r²SCAN run on tetragonal Ca2LaMg3 (P4/mmm) finished: heat of formation = -0.09 eV/atom
r²SCAN run on monoclinic Ba2Zr3O8 (C2/m) finished: shear modulus = 40.7 GPa, Young modulus = 108 GPa, ν = 0.33, density = 5.19 g/cc, bulk modulus = 105 GPa, A^U = 1.0
r2SCAN+rVV10 run on orthorhombic Na2AgBr3 (Immm) finished: Ag–Br nearest-neighbor distance = 2.89 Å, Na–Br nearest-neighbor distance = 2.91 Å
r²SCAN run on monoclinic Ba3Zn2Si4 (C2/m) finished: Zn-site Vzz = 8.84 ×10²¹ V/m², (Vxx − Vyy)/Vzz at the Zn site = 0.23, magnitude of the Zn quadrupole coupling constant = 26.1 MHz, position of the highest-frequency peak in the zinc NQR spectrum = 7.75 MHz
r²SCAN run on monoclinic La3Ga4Al7 (C2/m) finished: Re(ε) at 633 nm = -7.1, imaginary part of the dielectric function at 633 nm = 28
r2SCAN+U run on hexagonal iron borate (P63/mmc) finished: largest sphere-integrated spin magnetic moment = 4.04 Bohr magnetons, E(best non-AM order) − E(best AM order) = -16 meV per magnetic atom [observed: FeBO3 (R-3c): ordered moment 4.7 μB (for Fe, at 77 K)]
r²SCAN run on trigonal Ca2CuZn6 (P-3m1) finished: hyperbolic window width = 0.00 eV, average interband ε₂ between 800 and 2500 nm = 57
r2SCAN+U run on monoclinic RbPuBrCl3 (C2/m) finished: Rb-site Vzz = -1.89 ×10²¹ V/m², (Vxx − Vyy)/Vzz at the Rb site = 0.77, magnitude of the Rb quadrupole coupling constant = 6.11 MHz, position of the highest-frequency peak in the rubidium NQR spectrum = 3.34 MHz, Br-site Vzz = -11.8 ×10²¹ V/m², (Vxx − Vyy)/Vzz at the Br site = 0.66